| formula | space group | case | observed | method | remark | result |
|---|---|---|---|---|---|---|
| rhombohedral Hf2CN | R-3m | - | - | GGA-PBEsol | - | D(E) averaged from about 0.2 eV below to about 0.2 eV above E_F 0.220 states/eV per atom; mean Fermi velocity ⟨v_F⟩ 9.127 10⁵ m/s |
| In3PAsSb | Imm2 | - | - | MACE-MPA-0 (machine-learned potential) | - | average volume per atom 30.6 Å^3/atom |
| rhombohedral ordered FeTe0.5Se0.5 (11-20) surface | R-3m | slab thickness = 7.3 Å | - | GGA-PBEsol | doubtful | E_vac − E_F 4.62 eV |
| monoclinic Ta5MoC6 (100) surface | C2/m | slab thickness = 14.1 Å | - | GGA-PBEsol | - | surface formation energy 3.51 J m-2 |
| orthorhombic Co2NiSi6 (100) surface | Immm | slab thickness = 3.8 Å | - | GGA-PBEsol | - | D(E) averaged from about 0.2 eV below to about 0.2 eV above E_F 0.534 states/eV per atom |
| trigonal ordered Cd0.5Zn0.5S0.5Se0.5 | P3m1 | Sb replacing Se (SbSe) (next to 1 Cd and 3 Zn), on 1 of 8 sublattice sites | - | LDA | - | cell parameter a 3.988 angstrom; c 13.40 angstrom; avg. dopant–NN distance (4 neighbors) 2.582 angstrom; volume change per atom 1.112 % |
| cubic NaIn (001) surface | Fd-3m | slab thickness = 3.7 Å | - | GGA-PBE | - | surface formation energy 0.35 J m-2 |
| cubic BaSrZnWO6 | F-43m | - | - | WC | - | average volume per atom 12.9 Å^3/atom |
| K5Sr2As3 | Fmmm | Sn substituting for As (12-fold site), 1 in 9 | - | GGA-PBE | - | total magnetic moment per cell 1.074 μB; highest spin moment of any atom 0.248 μB |
| monoclinic Cu2CdSnO4 | C2/m | - | - | MACE-MPA-0 (machine-learned potential) | - | formation energy -1.18 eV atom⁻¹ |
| SrGa2H2 | P-3m1 | Ta substituting for Sr, 1 in 8 | - | GGA-PBE | - | avg. dopant–NN distance (6 neighbors) 2.067 angstrom; volume change per atom -1.568 % |
| double perovskite Cs2AgSbCl6 | - | - | volume = 30.32 Å³/atom (213 K, diffraction) | PBE+D3 | - | average volume per atom 31.3 Å^3/atom |
| rutile GeO2 (101) surface | - | slab thickness = 9.7 Å | - | HSE06@PBE | - | ionization potential (IP) 8.74 eV |
| In2GaAs2Sb | P3m1 | neutral Sb-on-As antisite (site 2 of 4), 36-atom cell, from the pure elements | - | PBE+D3 | doubtful: it includes the strain energy of another functional's geometry | defect formation enthalpy ΔH_f 0.50 eV |
| epsilon-Ti2N (001) surface | P42/mnm | slab thickness = 4.6 Å | - | PET-OMat-S (machine-learned potential) | - | surface formation energy 2.57 J m-2 |
| YPb2VO6 | Amm2 | (010) surface, 6.2 Å film | - | GGA-PBEsol | - | conduction band minimum below the vacuum level 2.82 eV |
| trigonal Nb3VC2N2 | P3m1 | - | - | GGA-PBEsol | - | D(E) averaged from about 0.4 eV below to about 0.4 eV above E_F 0.544 states/eV per atom |
| scrutinyite-type SnO2 | - | neutral Sn interstitial (Sn_i), supercell of 48 atoms, under oxygen-rich conditions | - | MACE-MPA-0 (machine-learned potential) | - | defect formation enthalpy ΔH_f 10.67 eV |
| β-Sn | I41/amd | (110) surface, 6.2 Å film | Sn (I41/amd): mean surface energy = 0.685 J/m² (at the melting point) | RPBE | doubtful: it includes the strain energy of another functional's geometry | surface formation energy 0.46 J m-2 |
| fcc Co | - | - | net moment = 1.75 μB/atom (extrapolated to 0 K, by extrapolation from cubic alloys) | optB88-vdW | - | magnetization M 1.61 Bohr magnetons per atom |
| monoclinic Hg3Sb2S2Cl8 | C2/m | - | - | r2SCAN+D3(BJ) | - | average volume per atom 26.6 Å^3/atom |
| rhombohedral ordered Si0.5Ge0.5 (10-10) surface | R-3m | H-capped slab of thickness 4.6 Å | - | r²SCAN | doubtful: it includes the strain energy of another functional's geometry | surface energy γ relative to the bulk crystal and gas-phase H2 0.336 J m-2 |
| C16 Zr2Ni | I4/mcm | (101) surface, 10.2 Å film | - | GGA-PBEsol | doubtful: it includes the strain energy of another functional's geometry | surface formation energy 1.96 J m-2 |
| trigonal CdHg5S5Se | P3m1 | - | - | GGA-PBEsol | - | cell parameter a 4.188 angstrom; c 20.52 angstrom |
| orthorhombic B3SbAs2 | Imm2 | - | - | HSEsol | - | theoretical lowest direct bandgap 2.024 eV |
| trigonal Ti4Al2CN (10-10) surface | P-3m1 | slab thickness = 5.2 Å | - | LDA | doubtful: it includes the strain energy of another functional's geometry | surface formation energy 2.81 J m-2 |
| AgInW2O8 | P2/c | - | - | GGA-PBEsol | - | formation energy -1.84 eV atom⁻¹ |
| orthorhombic TaMoSe4 | Pmmn | 2D slab, number of layers: 1 | - | PBE+D3(BJ) | - | E_vac − E_F 5.39 eV |
| trigonal Nb4CP3 | P3m1 | - | - | r²SCAN | - | cell parameter a 3.323 angstrom; c 24.94 angstrom |
| TiSn3S7Se | - | Sb replacing Sn (SbSn) (next to 5 S and 1 Se) in a sheet, doped with 16.7% antimony | - | GGA-PBE | - | thickness between the outermost atoms 3.110 angstrom; avg. dopant–NN distance (6 neighbors) 2.606 angstrom; relative change in area per atom 0.162 % |
| orthorhombic IrNiSi2 (010) surface | Pmc21 | slab thickness = 12.0 Å | - | GGA-PBE | - | mean distance to the closest neighbouring atom 2.329 angstrom; z_max − z_min of the slab's atomic positions 10.82 angstrom; smallest interatomic separation 2.313 angstrom |
| rhombohedral ordered Rb0.5K0.5H | R-3m | neutral Rb vacancy (VRb), 28 atoms per supercell | - | PBE+D3 | - | total magnetic moment per cell 1 μB; highest spin moment of any atom 0.089 μB |